Computed values

* orthorhombic zinc indium aluminum oxide (ZnInAlO4) (space group Imma), under +1.12% shear between [100] and [001]: DFT-PBE electron effective mass 0.24 m_e
* rhombohedral Er-Cu-Al compound Er2CuAl3 (space group R-3m), ε_[0001] = +0.8%, uniaxial: DFT (LDA) volume 18.0 Å³/atom
* rhombohedral Br1 Cs1 O3 (space group R3m): DFT (r2SCAN) volume 20.1 Å³/atom
* Hf2Zr3Ti3Si8 (space group Pmm2), at 12 GPa: DFT (r2SCAN) volume 15.2 Å³/atom
* antifluorite dilithium sulfide (space group Fm-3m), biaxially strained by -1% in the (001) plane: MS2 volume 15.0 Å³/atom [lab value: unstrained Li2S (Fm-3m): volume 15.62 Å³/atom (diffraction)]
* rhombohedral Cd2 I1 P1 (space group R3m), biaxially strained by +1.5% in the (0001) plane: PET-OMat-S+D3(BJ) (machine-learned potential) volume 31.9 Å³/atom
* hexagonal titanium monoaluminide (TiAl) (space group P-6m2), under 4 GPa pressure: AM05 density of states within about 0.2 eV of the Fermi level 1.201 states/eV per atom, mean Fermi velocity 3.046 10⁵ m/s
* hexagonal tungsten molybdenum selenide (WMoSe4) (space group P-6m2), under +1.2% shear between [1-100] and [11-20]: PBE+D3(BJ) energy relative to the unstrained cell 0.682 meV/atom, shear stress 0.924 GPa
* tetragonal As1 Ba1 Fe2 P1 (space group I4mm), biaxially strained by +3% in the (110) plane: SCAN calculated band gap 0.00 eV
* 2H-gallium(III) antimonide: DFT-PBEsol lowest optical phonon at the zone centre (negative if imaginary) 37.86 cm⁻¹
* trigonal Bi3 Ge1 Sb1 Se7 (space group P3m1): DFT (LDA) (remark: doubtful: it includes the strain energy of another functional's geometry) formation energy -0.30 eV/atom
* tetragonal PbTiO3 (space group P4mm), +3% uniaxial strain along [001]: DFT-PBE (remark: doubtful: it relaxed to a cell whose proportions differ from the given one's by over 8%) hole mass (harmonic mean over directions) 0.618 m_e, energy relative to the unstrained cell 1.110 meV/atom, uniaxial stress, positive in tension 0.899 GPa
* PtAuSnGe7 (space group P1): DFT-PBEsol lattice constant a 5.996 Å, lattice constant b 6.006 Å, lattice constant c 6.017 Å, density 8.982 g/cm³, mean distance to the nearest neighbour 2.617 Å, shortest distance from Ge to its first shell of neighbours 2.560 Å
* cubic nickel manganese tin oxide (Ni4Mn3SnO12) (space group Im-3): PBE+U formation energy -1.39 eV/atom
* half-Heusler ZrCoBi, biaxially strained by +3% in the (110) plane: DFT (LDA) (remark: doubtful) electron effective mass 1.74 m_e
* MgCdZn2S4 (space group Amm2), +3.6% biaxial strain in the (010) plane: DFT (r2SCAN) volume 22.7 Å³/atom
* face-centered cubic iridium: r2SCAN+rVV10 elastic constant C44 283.9 GPa [lab value: C44 256 GPa (fcc, 298 K)]
* rhombohedral Al2 As1 Sb1 (space group R3m), biaxially strained by +1.6% in the (0001) plane: HSE06@PBE calculated smallest direct gap 0.844 eV
* hexagonal Ni-Ag compound NiAg (space group P-6m2): DFT-PBE density of states at the Fermi level 0.990 states/eV per atom, mean Fermi velocity 3.090 10⁵ m/s
* Pd7Ga3 (space group C2/m), -1% biaxial strain in the (001) plane: PET-OMAD-S (machine-learned potential) energy relative to the unstrained cell 2.366 meV/atom, mean in-plane stress, positive in tension -2.689 GPa
* monoclinic Ge2 In1 Sb1 Te5 (space group Cm), at the lattice parameters of Ge2BiSbTe5: hybrid DFT (HSE06) calculated band gap 0.48 eV
* GdCu3S3 (space group R-3): PBE+U magnetic moment 1.00 μB/atom
* orthorhombic hafnium zirconate (HfZrO4) (space group Cmmm): DFT-PBE (remark: doubtful: it includes the strain energy of another functional's geometry) formation energy -3.47 eV/atom
* CdI2-type hafnium(IV) sulfide, biaxially strained by +0.8% in the (0001) plane: PBE+D3(BJ) static dielectric constant 30.1 [lab value: unstrained HfS2 (CdI2 type, P-3m1): static permittivity 20.5 (in the basal plane, 298 K, infrared reflectance)]